Calculated properties

DFT (LDA) gives Te4Sb3AsCl4 in Cm ((001)-plane biaxial strain: -3%) a volume per atom of 27.9 Å3/atom. DFT-r2SCAN gives HfTi2Au2NiAl3 in Amm2 a volume per atom of 16.3 Å3/atom. SevenNet-0 (machine-learned potential) predicts that potassium dititanate in C2/m has a volume per atom of 16.2 Å3/atom. DFT-r2SCAN predicts that BaCuTe2 in I-4m2 has a volume per atom of 30.5 Å3/atom. DFT-HSE06 gives HgMn3S2Te2 in Cm a volume per atom of 27.6 Å3/atom. DFT-r2SCAN predicts that CsCdAs in C2/m has a volume per atom of 36.8 Å3/atom. DFT-PBEsol predicts that WMo2Cr in P4/mmm has a volume per atom of 14.5 Å3/atom. DFT-PBEsol gives Nb2PtSi2 in Immm a volume per atom of 15.1 Å3/atom. DFT-HSE06 predicts that Ti6HfAl in P-6m2 ((0001)-plane biaxial strain: +1%) has a volume per atom of 17.9 Å3/atom. PET-MAD-S 1.6 (machine-learned potential) predicts that Mg2HfZrRh4 in P4/mmm has a volume per atom of 15.9 Å3/atom. r²SCAN+rVV10 predicts that HfSn2S6 in R-3 (external pressure of 0.5 GPa) has a volume per atom of 22.6 Å3/atom. HISS gives LaBi2Sb in C2/m a volume per atom of 30.1 Å3/atom. WC predicts that MgCd2ZnSe4 in R3m has a volume per atom of 26.6 Å3/atom. BLYP predicts that magnesium orthostannate in Cmc2_1 (external pressure of 5 GPa) has a volume per atom of 10.9 Å3/atom. SevenNet-0 (machine-learned potential) predicts that cuprous oxide in P4_32_12 has a volume per atom of 12.7 Å3/atom. As measured, Cu2O (Pn-3m) has a volume of 12.96 Å³/atom (diffraction). PET-OMat-S (machine-learned potential) predicts that Ta2CuRuNi2Ga2 in C222 has a volume per atom of 14.0 Å3/atom. DFT-r2SCAN gives GaAsS4 in I-4 a volume per atom of 24.2 Å3/atom. MEAM (force field) gives 3C-SiC in F-43m a volume per atom of 10.4 Å3/atom. Experiment gives it a volume of 10.35 Å³/atom (diffraction). DFT-PBEsol gives bismuth oxyselenide in I4/mmm ((100)-plane biaxial strain: +2%) a volume per atom of 18.7 Å3/atom. Experiment gives unstrained Bi2O2Se (I4/mmm) a volume of 18.49 Å³/atom (diffraction). HSE06+D3 predicts that TiZrS3Se in Pm has a volume per atom of 22.0 Å3/atom. DFT-r2SCAN predicts that HfPd3Au2 in Cmmm has a volume per atom of 16.4 Å3/atom. DFT-PBEsol predicts that Cu3SbTe4 in I-42m has a volume per atom of 27.2 Å3/atom. rev-vdW-DF2 gives Zr2SSe2Te in Cm a volume per atom of 26.6 Å3/atom. MS-PBEl predicts that manganese disilicide in P6_422 has a volume per atom of 11.6 Å3/atom.